Simulation summary

ZrAu2Ga in Fm-3m by r²SCAN -> volume 18.1 Å³/atom
MgAgSr₂ in #123, in the unit cell of Sr₂AgZn by LDA -> DOS near EF (about ±0.2 eV) 0.888 states/eV per atom
Al₂GaIn₂Sb₅ in #160, pressure: 2 GPa by GAM (remark: doubtful: the result may have an error that comes from the set-up or the analysis) -> lowest zone-center optical phonon frequency (negative if imaginary) 26.31 1/cm
GeTiO₃ in #148 by PBEsol -> volume 14.0 Å³/atom
SrBaSb₂O₄Cl₂ in #38 by MACE-MPA-0 (machine-learned potential) -> transverse sound velocity vt of the polycrystalline aggregate 2.204 km/s, Debye temperature (elastic) 265.2 K
SnGe in P-6m2 by PET-OMat-S (machine-learned potential) -> volume 30.0 Å³/atom
BaRuFeSe6 in P312 by r²SCAN (remark: doubtful: it relaxed to a cell whose proportions differ from the given one's by over 8%) -> ΔEf -0.58 eV/atom
NiMgGa in Amm2 by r²SCAN -> volume 16.2 Å³/atom
Au2Cu3In in P-62m by r²SCAN -> a-axis lattice constant 4.940 Å, unit cell dimension c 4.353 Å, D_calc 12.62 g/cm³, average nearest-neighbor distance 2.724 Å
Na₂CsP in #59 by PBEsol+D3(BJ) -> ΔEf -0.41 eV/atom
RuNi in #221, in the unit cell of NiMn by PET-OMat-S (machine-learned potential) (remark: without LO-TO splitting) -> highest Γ-point phonon frequency 219 1/cm
Cd2Hg2ZnS5 in R3m, +1.5% biaxial strain in the (0001) plane by r²SCAN -> lowest zone-center optical phonon frequency (negative if imaginary) 19.63 1/cm
Nb3VO10 in Pm by r²SCAN+rVV10 (remark: doubtful: it includes the strain energy of another functional's geometry) -> ΔEf -2.84 eV/atom
zinc aluminate spinel in #227, uniaxial [111] strain of -1.5% by r²SCAN -> total (electronic + ionic) dielectric constant 8.5; vs experiment: unstrained ZnAl2O4 (spinel, Fd-3m): static permittivity = 8.5 (ceramic, at microwave frequency)
h-magnesia, pressure: 8 GPa by r²SCAN -> calculated electronic band gap 4.39 eV; vs experiment: MgO (Fm-3m) at ambient pressure: band gap = 7.7 eV (direct, optical)
germanium carbide (GeC) in #136 by B1WC -> calculated electronic band gap 3.06 eV
IrSrCsH₆ in #216 by RPA@r²SCAN -> ΔEf -0.45 eV/atom
cadmium(II) sulfide (CdS) in #136 by Stillinger-Weber (force field) -> volume 27.3 Å³/atom; vs experiment: CdS (F-43m): volume = 24.81 Å³/atom (diffraction)
La₃AsPSe in #15 by optB88-vdW -> DOS near EF (about ±0.4 eV) 0.372 states/eV per atom
AlYGaSn in Pmmm by LDA -> calculated electronic band gap 0.00 eV
CsH2I in Pmmn by r²SCAN -> lowest zone-center optical phonon frequency (negative if imaginary) -176.0 1/cm, average high-frequency dielectric constant 2.647, isotropically averaged refractive index n(λ → ∞) 1.627
AlIn₃N₃P in #156 by r²SCAN -> a-axis lattice constant 3.558 Å, unit cell dimension c 11.94 Å, D_calc 5.636 g/cm³, average nearest-neighbor distance 2.118 Å
Zn5S4Te in R3m by r²SCAN+D4 (remark: doubtful: it includes the strain energy of another functional's geometry) -> ΔEf -0.88 eV/atom
LiGePSe in #160 by PBEsol -> volume 21.2 Å³/atom